First-principles data

We ran SevenNet-0 (machine-learned potential) on Ta3AlC2 MAX phase ((10-10) plane strained biaxially by +1.5%, remaining dimensions unchanged) and found that its elastic strain energy is 8.624 meV per atom and its direction-averaged in-plane stress σ_ip (positive for tension) is 6.631 GPa.
When ordered Ni2Ge0.5Si0.5 [#187] (external pressure of 7.5 GPa) is calculated with DFT (PBEsol), the ΔV/V is -3.224 %.
We ran r2SCAN+rVV10 on ZrPtAs2Br2 [#6] and found that its DOS near E_F (about ±0.2 eV) is 0.213 states/eV per atom.
We ran HSE06 hybrid DFT on V2GeO4F2 [#62] ((100) biaxial strain, ε = -2%) and found that its net spin moment is 0.44 Bohr magnetons per atom.
When Si4GeC3 [P-43m] is calculated with DFT (PBEsol), the a-axis lattice constant is 4.654 Å, the mass density is 3.640 g/cm3 and the mean nearest-neighbour (NN) spacing is 1.991 Å.
When germanium diselenide [#205] is calculated with DFT (PBEsol), the DOS near E_F (about ±0.4 eV) is 0.164 states/eV per atom.
We ran PET-MAD-S 1.6 (machine-learned potential) on Th5Sb3 [#193] (external pressure of 4 GPa) and found that its volume per atom is 28.6 Å³/atom.
When cadmium sulfide [#186] is calculated with DFT (PBEsol) (remark: without LO-TO splitting), the highest-frequency Γ mode without LO–TO splitting is 297 cm-1. Experimentally, CdS (F-43m) has a highest zone-centre phonon of 246 cm⁻¹ (film, 4.1 nm, 100 K, in situ resonant Raman).
When ordered PbZr0.5Ti0.5O3 [#44] is calculated with LDA+U, the min. optical phonon freq. at Γ (imag. as negative) is -103.9 cm-1.
When Sr2TiMnO6 [#123] is calculated with r2SCAN meta-GGA (remark: not the ground state; doubtful), the DOS near E_F (about ±0.2 eV) is 0.067 states/eV per atom and the electron spin polarization in an energy window around E_F is -26.85 %.
When Pt [Fm-3m] is calculated with DFT-LDA, the elastic modulus C44 is 91.06 GPa, the Voigt-Reuss-Hill Poisson ratio ν_VRH is 0.388, the polycrystalline longitudinal sound velocity is 4.328 km s⁻¹, the transverse acoustic velocity v_T in polycrystalline form is 1.854 km s⁻¹ and the elastic Debye temperature θ_D is 254.5 K. As measured, it has a C44 of 76.5 GPa (fcc), a Poisson's ratio of 0.39 (298 K), a longitudinal speed of sound of 3.96 km/s (298 K), a transverse speed of sound of 1.67 km/s (polycrystal, 293 K) and a Debye temperature of 225 K (fcc, 298 K).
We ran MACE-MPA-0 (machine-learned potential) on BaAu4As2 [#166] and found that its volume per atom is 22.7 Å³/atom.